{"compound": "Nb2AlC MAX phase", "method": "DFT-PBE", "mean atomic volume [A^3/atom]": 14.6}
{"compound": "Cu3Si4O12", "space_group": "Im-3, no. 204", "method": "DFT (r2SCAN)", "E_f [eV per atom]": -1.96}
{"compound": "CoAl", "space_group": "P63/mmc, no. 194", "system": "spins ferromagnetic", "method": "DFT-PBE", "density of states within about 0.4 eV of the Fermi energy [states/eV per atom]": 0.857, "spin polarization around the Fermi energy [%]": -29.74, "largest local spin magnetic moment μ_spin [Bohr magnetons]": 0.627}
{"compound": "WMoS2Se2", "space_group": "P3m1, no. 156", "system": "+0.75% biaxial strain in the (0001) plane", "method": "optB86b-vdW", "conduction-band effective mass [m_0]": 0.57}
{"compound": "h-TiAl2", "system": "+2.25% uniaxial strain along [001]", "method": "DFT-PBE", "mean atomic volume [A^3/atom]": 16.1, "experiment": "unstrained TiAl2 (Cmmm): volume 16.09 Å³/atom (diffraction)"}
{"compound": "Cd", "space_group": "Fm-3m", "method": "DFT-PBE", "density of states within about 0.2 eV of the Fermi energy [states/eV per atom]": 0.393}
{"compound": "MgHg3O4", "space_group": "Amm2, no. 38", "method": "MACE-MPA-0 (machine-learned potential)", "mean atomic volume [A^3/atom]": 17.4}
{"compound": "Ge2SbGaTe5", "space_group": "P3m1, no. 156", "system": "+1.5% biaxial strain in the (0001) plane", "method": "rev-vdW-DF2", "remark": "doubtful", "density of states within about 0.2 eV of the Fermi energy [states/eV per atom]": 0.266}
{"compound": "Ta5W2C7", "space_group": "R-3m, no. 166", "method": "DFT (r2SCAN)", "E_f [eV per atom]": -0.46}
{"compound": "W4Se5Te3", "space_group": "P3m1, no. 156", "method": "PET-OMAD-S+D3(BJ) (machine-learned potential)", "VRH shear modulus G [GPa]": 45.84, "Hill Young's modulus EH [GPa]": 113.5, "elastic constant C11 [GPa]": 207.9, "elastic constant C12 [GPa]": 35.75, "elastic constant C13 [GPa]": 24.45, "elastic constant C33 [GPa]": 102.5}
{"compound": "Pb6C5", "space_group": "C2/m, no. 12", "method": "DFT-PBE", "remark": "doubtful: it includes the strain energy of another functional's geometry", "E_f [eV per atom]": 1.59}
{"compound": "ScIn2GaO6", "space_group": "R3, no. 146", "method": "AM05", "theoretical Eg^dir [eV]": 2.301}
{"compound": "Mg2C", "space_group": "Fm-3m", "system": "-3.6% uniaxial strain along [001], other dimensions held", "method": "DFT-PBEsol", "hole effective mass mh* harmonically averaged over directions [m_0]": 0.375, "E(ε) − E(0) [meV/atom]": 16.32, "longitudinal stress in uniaxial tension (+) or compression (−) [GPa]": -11.17}
{"compound": "NiCoF2Cl2", "space_group": "Cmmm, no. 65", "method": "MACE-MPA-0 (machine-learned potential)", "VRH shear modulus G [GPa]": 33.66, "Hill Young's modulus EH [GPa]": 84.25}
{"compound": "BaSrHfZrO6", "space_group": "F-43m, no. 216", "method": "PW91", "remark": "doubtful: it includes the strain energy of another functional's geometry", "E_f [eV per atom]": -3.56}
{"compound": "Ta4MoC5", "space_group": "R-3m, no. 166", "method": "PET-OMat-S (machine-learned potential)", "frequency of the lowest Γ-point optical mode (negative values denote imaginary frequencies) [1/cm]": 70.12}
{"compound": "wurtzite CdTe", "method": "DFT (LDA)", "frequency of the lowest Γ-point optical mode (negative values denote imaginary frequencies) [1/cm]": 27.98}
{"compound": "CaF2", "space_group": "Fm-3m", "system": "-3% biaxial strain in the (001) plane", "method": "DFT-PBE", "theoretical Eg^dir [eV]": 7.744, "experiment": "unstrained CaF2 (Fm-3m): smallest direct gap 12.1 eV (far-UV reflectance)"}
{"compound": "elpasolite Rb2NaCrF6", "method": "DFT-PBE", "VRH shear modulus G [GPa]": 23.12, "Hill Young's modulus EH [GPa]": 58.10, "elastic constant C11 [GPa]": 70.26, "elastic constant C12 [GPa]": 24.54, "elastic constant C44 [GPa]": 23.29, "largest local spin magnetic moment μ_spin [Bohr magnetons]": 2.805}
{"compound": "Ni4AgCuSb2", "space_group": "Pm, no. 6", "method": "PET-OMat-S (machine-learned potential)", "VRH shear modulus G [GPa]": 30.58, "Hill Young's modulus EH [GPa]": 84.59}
{"compound": "InGaAl2S5O", "space_group": "P1, no. 1", "system": "-3% biaxial strain in the (001) plane", "method": "SevenNet-l3i5 (machine-learned potential)", "E(ε) − E(0) [meV/atom]": 14.08, "mean biaxial stress (tension positive) [GPa]": -3.946}
{"compound": "Co2TiAl4", "space_group": "Cm", "system": "-0.75% uniaxial strain along [001]", "method": "DFT (r2SCAN)", "density of states within about 0.2 eV of the Fermi energy [states/eV per atom]": 0.551, "E(ε) − E(0) [meV/atom]": 0.340, "longitudinal stress in uniaxial tension (+) or compression (−) [GPa]": -1.117}
{"compound": "Ga", "space_group": "R-3m, no. 166", "method": "DFT (LDA)", "density of states within about 0.4 eV of the Fermi energy [states/eV per atom]": 0.275}
{"compound": "MgHgSe2", "space_group": "P3m1, no. 156", "system": "-1.5% uniaxial strain along [1-100]", "method": "DFT-PBEsol", "mean atomic volume [A^3/atom]": 27.5}
{"compound": "AuNi2Sn", "space_group": "Fm-3m", "method": "DFT-PBEsol", "D_calc [g/cc]": 12.59, "mean nearest-neighbour (NN) spacing [Å]": 2.647, "a [Å]": 6.113, "mean distance d_avg of the 8 nearest atoms from the Au site [Å]": 2.647}
{"compound": "ZrSnS3Se", "space_group": "P3m1", "method": "HSE06@PBE", "theoretical VBM–CBM gap [eV]": 1.30}
{"compound": "MgGeO2", "space_group": "P4mm", "method": "vdW-DF-cx", "E_f [eV per atom]": -1.76}
{"compound": "MnTe", "space_group": "Cmc21, no. 36", "system": "-0.75% uniaxial strain along [010]", "method": "PET-OMat-S (machine-learned potential)", "remark": "doubtful", "E(ε) − E(0) [meV/atom]": 0.143, "longitudinal stress in uniaxial tension (+) or compression (−) [GPa]": -0.211}
{"compound": "GeSiO4", "space_group": "Cmmm", "system": "+0.8% biaxial strain in the (001) plane", "method": "HSE06@PBE", "theoretical VBM–CBM gap [eV]": 4.53}
{"compound": "SnC2O6", "space_group": "C222", "method": "HSE06@PBE", "theoretical Eg^dir [eV]": 4.274}
{"compound": "BaSrAu10", "space_group": "P6/mmm, no. 191", "system": "+1.6% uniaxial strain along [0001], other dimensions held", "method": "WC", "remark": "doubtful: it includes the strain energy of another functional's geometry", "E(ε) − E(0) [meV/atom]": 0.933}
{"compound": "As2Te2Se", "space_group": "R3m", "system": "on the lattice of As2Te2S", "method": "PBE+D3(BJ)", "remark": "doubtful", "elastic constant C44 [GPa]": 67.32, "ν (Hill average)": 0.257, "longitudinal sound speed in the polycrystalline material [km/s]": 4.319, "transverse wave speed cT in a polycrystalline solid [km/s]": 2.472, "ΘD (elastic) [K]": 283.2}